How well do first-principles methods describe LuRuGe (Pnma)?

Volume
- calculated, r2SCAN+rVV10: 17.61 Å³/atom
- calculated, r2SCAN: 17.8 Å³/atom
- calculated, PBE: 18.16 Å³/atom
- experiment: 17.81 Å³/atom (diffraction)